First-principles data

CrO3 (Ama2), -3.6% biaxial strain in the (001) plane, other dimensions held by HSE => calculated band gap 3.22 eV; vs lab value: unstrained CrO3 (Ama2): optical gap 2.0 eV
SnSSe (P6_3mc) by HSE => calculated band gap 0.00 eV; vs lab value: SnSSe (alloy, P-3m1): band gap 1.59 eV (nanostructure, diffuse reflectance)
alpha-bismuth oxide, +3% (010) biaxial strain by AM05 => calculated band gap 2.19 eV; vs lab value: unstrained Bi2O3 (α, monoclinic, P21/c): band gap 2.8 eV
InAl3O6 (R32) by HSE06@PBE => calculated band gap 5.47 eV
magnesium zinc cadmium oxide Mg4ZnCdO6 (Pm), +0.5% (001) biaxial strain by PBE+D3(BJ) => calculated band gap 2.47 eV
WS2 (P63/mmc), -2.4% biaxial strain in the (0001) plane by GW (G0W0@LDA) => calculated band gap 1.41 eV; vs lab value: WS2 (layered van der Waals crystal, P63/mmc): band gap 1.4 eV (300 K, ionic liquid-gated ambipolar transistor transfer curves)
lithium bismuthate (LiBiO3) (R-3) by HSE06@PBE => calculated band gap 2.46 eV; vs lab value: LiBiO3 (Pccn): band gap 1.63 eV
tantalum molybdenum sulfide TaMoS4 (P-6m2), at 1.5 GPa by DFT-LDA => calculated band gap 0.00 eV
ordered Sn0.5Si0.5O2 (Cmmm) by revPBE => calculated band gap 1.24 eV
ordered Al0.5Ga0.5Sb (P3m1) by HSE06@PBE => calculated band gap 0.76 eV
Pb2OS (R-3m) by r2SCAN+rVV10 => calculated band gap 0.00 eV
AuSbS2 (C2/m), at 4 GPa by GGA-PBE => calculated band gap 0.00 eV